crystal & space group & case & lab value & theory & remark & calculated band-gap energy [eV] \\
\hline
Mn$_{3}$P & Cmcm & -0.8% uniaxial strain along [010] & unstrained Mn3P (I-4): band gap = 0 eV (a metal, no gap) & PBEsol+DMFT & - & 0.0 \\
N$_{2}$OTi$_{2}$ & C2/m & on the lattice of Zr2N2O & - & HSE06 & - & 2.1 \\
CCrV & P-31m & - & - & HSE06 & - & 0.0 \\
yttrium oxide bromide & P4/nmm & - & - & M05 & - & 7.0 \\
TiMnInC & P63mc & - & - & HSE03 & - & 0.0 \\
Ir$_{3}$PdSc$_{2}$Si$_{4}$ & P-4m2 & on the lattice of La2Ir3PdSi4 & - & LDA+U+SOC & - & 0.0 \\
HfNb$_{2}$P & Cmcm & at 20 GPa & - & HSE06 & - & 0.0 \\
Ti3InO & Cmcm & at 6 GPa & - & PBEsol & - & 0.0 \\
CaAgAs & P-62m & - & - & LDA & - & 0.0 \\
Ba2ZnF6 & I4/mmm & -1% biaxial strain in the (110) plane & - & PBEsol & - & 4.8 \\
CaCuP & Amm2 & - & CaCuP (hexagonal, planar Cu-P sheets, P63/mmc): band gap = 0.9 eV (film, optical transmission and reflection) & HSE06 & - & 0.0 \\
CdKO$_{2}$Rb & I4mm & -1.5% biaxial strain in the (001) plane & - & PBEsol & - & 1.6 \\
As$_{4}$B$_{2}$Ga$_{3}$Sb & Cm & - & - & r2SCAN+rVV10 & - & 0.8 \\
cubic double perovskite strontium aluminum tantalate & - & - & - & HSE06 & - & 5.2 \\
Al$_{2}$F$_{8}$Hf & C2/m & -2% biaxial strain in the (010) plane & - & evGW@r2SCAN & - & 7.5 \\
CrVNbN3 & I4mm & - & - & HSE06 & doubtful & 0.0 \\
As$_{2}$F$_{2}$O$_{6}$Ti & P-3m1 & - & - & AK13 & - & 2.9 \\
C$_{5}$H$_{6}$N$_{2}$Se$_{4}$ & P-1 & at 6 GPa & - & r2SCAN+D3(BJ)-ATM & - & 0.0 \\
Al$_{2}$Be$_{8}$CoIr & P-4m2 & -1% uniaxial strain along [100] & - & PBEsol0 & doubtful: the k-points may have missed a band edge, or a crossing of bands & 1.3 \\
ZrGeO4 & I41/a & -1.5% biaxial strain in the (001) plane, other dimensions held & - & GLLB-SC & - & 7.1 \\
ZrAuPb & Pnma & on the lattice of ZrAuSn & - & PBEsol & - & 0.0 \\
Mn4NiC2As & P-6m2 & +0.8% biaxial strain in the (11-20) plane & - & r2SCAN & - & 0.0 \\
N$_{3}$Ti$_{2}$W$_{2}$ & I4/mmm & - & - & PBEsol+DMFT & - & 0.0 \\
Li3CrH6 & C2/m & - & - & PBEsol & - & 1.8 \\